Computed values

Hg$_{4}$Mg$_{3}$Se$_{2}$Te$_{5}$ (space group R3m, #160); PET-MAD-S 1.6+D3(BJ) (machine-learned potential) (remark: without LO-TO splitting); ω$_{max}$(Γ): 303 1/cm
Sn4Se5 (space group I4/m); GGA-PBEsol (remark: without LO-TO splitting); ω$_{max}$(Γ): 143 1/cm
CuPt$_{2}$Rh (space group Pmmm, #47), fixed CoPt$_{2}$Cu cell; HSE (remark: without LO-TO splitting); ω$_{max}$(Γ): 229 1/cm
Mg$_{6}$SeTe$_{5}$ (space group R3, #146); GGA-PBEsol (remark: without LO-TO splitting); ω$_{max}$(Γ): 276 1/cm
O$_{2}$S (space group Aea2, #41), at 2 gigapascals; HSE06+D3 (remark: without LO-TO splitting); ω$_{max}$(Γ): 1345 1/cm [experiment: O2S (Aea2) at ambient pressure: highest zone-centre phonon 1322 cm⁻¹ (infrared absorption)]
CrTa$_{2}$Ti (space group P4/mmm, #123); MACE-MPA-0 (machine-learned potential) (remark: without LO-TO splitting); ω$_{max}$(Γ): 217 1/cm
Ag$_{2}$Au$_{2}$Mg$_{2}$ScZr (space group P$\bar{4}$m2, #115); PET-OMat-S (machine-learned potential) (remark: without LO-TO splitting); ω$_{max}$(Γ): 237 1/cm
Ir4As4Se3S (space group R3); r²SCAN (remark: without LO-TO splitting); ω$_{max}$(Γ): 352 1/cm
Co2Pt2Al (space group C2/m); EAM (force field) (remark: without LO-TO splitting); ω$_{max}$(Γ): 303 1/cm
AgHgLiSe$_{3}$SiTe (space group P1, #1); r²SCAN (remark: without LO-TO splitting); ω$_{max}$(Γ): 413 1/cm
BiPSc$_{2}$ (space group P6$_{3}$/mmc, #194); PET-OMAD-S (machine-learned potential) (remark: without LO-TO splitting); ω$_{max}$(Γ): 333 1/cm
Rb2HfF4Cl2 (space group C2/m); HSE (remark: without LO-TO splitting); ω$_{max}$(Γ): 572 1/cm